Computed values

| Compound | Symmetry | Case | Functional | Remark | Result | experiment |
|---|---|---|---|---|---|---|
| AuCu3 | P-6m2, hexagonal | - | DFT-PBEsol | - | enthalpy of formation 0.08 eV/atom | AuCu3 (phase not stated): formation enthalpy = -6.84 kcal/mol, or -0.0742 eV/atom (298.15 K) |
| Pd3Ir3GeSi2 | P-6, hexagonal | - | MACE-MPA-0 (machine-learned potential) | - | enthalpy of formation -0.49 eV/atom | - |
| Cd5PbTe6 | C2/m | - | DFT (r2SCAN) | - | enthalpy of formation -0.42 eV/atom | - |
| B2 TiRu | Pm-3m, cubic | - | PET-OMAD-S (machine-learned potential) | - | longitudinal sound velocity vl (polycrystalline) 6.260 km s⁻¹; aggregate shear-wave velocity VS 3.429 km s⁻¹; ΘD (elastic) 471.1 K | - |
| AgSn2As2 | R-3m, rhombohedral | - | PET-MAD-S 1.6 (machine-learned potential) | - | enthalpy of formation 0.03 eV/atom | - |
| Be8NiZn4 | I4/mmm, tetragonal | - | DFT-PBE | - | cell length a 7.763 Å; lattice parameter c 4.541 Å | - |
| PbMoO3Se | Amm2, orthorhombic | - | DFT-PBEsol | - | average DOS within approximately ±0.2 eV of the Fermi level 0.219 states/eV per atom; spin polarization near the Fermi level 13.49 %; maximum atom-resolved spin moment 0.140 μ_B | - |
| LiCu | Pm-3m, cubic | constrained to the LiAu lattice | DFT-PBE | - | average DOS within approximately ±0.2 eV of the Fermi level 0.302 states/eV per atom; average Fermi velocity 8.392 10⁵ m/s | - |
| PdNi3Al4 | P4/mmm, tetragonal | - | DFT-PBEsol | - | V/N 12.3 Å3/atom | - |
| In2GaSb3 | Imm2 | +3.6% uniaxial strain along [100], other dimensions held | DFT-PBEsol | doubtful | strain energy 9.465 meV per atom | - |
| Ba2HfTiO6 | Fm-3m, cubic | - | hybrid DFT (HSE06) | - | calculated VBM–CBM gap 3.84 eV | BaHf0.5Ti0.5O3 (alloy, amorphous): optical gap = 4.6 eV (film, spectroscopic ellipsometry) |
| alpha-gallium oxide | - | - | DFT (LDA) | - | calculated VBM–CBM gap 2.23 eV | band gap = 5.1 eV (α, corundum) |
| BiSc2N3 | Immm, orthorhombic | - | DFT-PBE | - | lowest zone-center optical phonon frequency (negative if imaginary) -68.71 1/cm | - |
| CaMn2Ge2 | I4/mmm | - | MACE-MPA-0 (machine-learned potential) | - | V/N 17.5 Å3/atom | volume = 18.92 Å³/atom (diffraction) |
| Cd2AlNbS6 | R3 | - | HSE06@PBE | - | calculated minimum direct band gap 2.131 eV | - |
| BaLaAl8 | Cmmm, orthorhombic | - | PET-OMAD-S (machine-learned potential) | - | enthalpy of formation -0.23 eV/atom | - |
| TaTi2C2Si | P3m1, trigonal | - | MACE-MPA-0 (machine-learned potential) | - | polycrystalline shear modulus in the Voigt-Reuss-Hill approximation 138.6 GPa; Hill Young's modulus EH 341.5 GPa; elastic stiffness c11 410.2 GPa; elastic stiffness c12 138.4 GPa; elastic stiffness c13 126.3 GPa; elastic stiffness c33 322.1 GPa | - |
| Al4N3P | P-6m2 | - | revPBE+D3(BJ) | - | electron band mass 0.09 m_0 | - |
| Cu3PdN | Pm-3m, cubic | (110) plane strained biaxially by +3% | WC | - | V/N 11.6 Å3/atom | - |
| ordered Sn0.75Si0.25 | P3m1, trigonal | (0001) plane strained biaxially by -1% | DFT-PBE | - | cell length a 4.430 Å; lattice parameter c 22.29 Å; mass per unit volume 5.051 g/cm3; mean nearest-neighbour distance 2.697 Å; minimum first-shell coordination distance d_min of Si 2.632 Å; distance from silicon to the furthest atom in its first coordination sphere 2.685 Å | - |
| CuFeP2O7 | C2, monoclinic | - | DFT-PBEsol | - | net magnetization 0.45 μB per atom | - |
| TaWS4 | - | two-dimensional structure, +1.5% in-plane biaxial strain | DFT-PBEsol | - | calculated VBM–CBM gap 0.00 eV | - |
| MnMoGe2 | P2_1, monoclinic | - | MACE-MPA-0 (machine-learned potential) | - | polycrystalline shear modulus in the Voigt-Reuss-Hill approximation 58.40 GPa; Hill Young's modulus EH 149.6 GPa | - |
| BaCd4La | F-43m | - | PET-MAD-S 1.6 (machine-learned potential) | - | enthalpy of formation -0.33 eV/atom | - |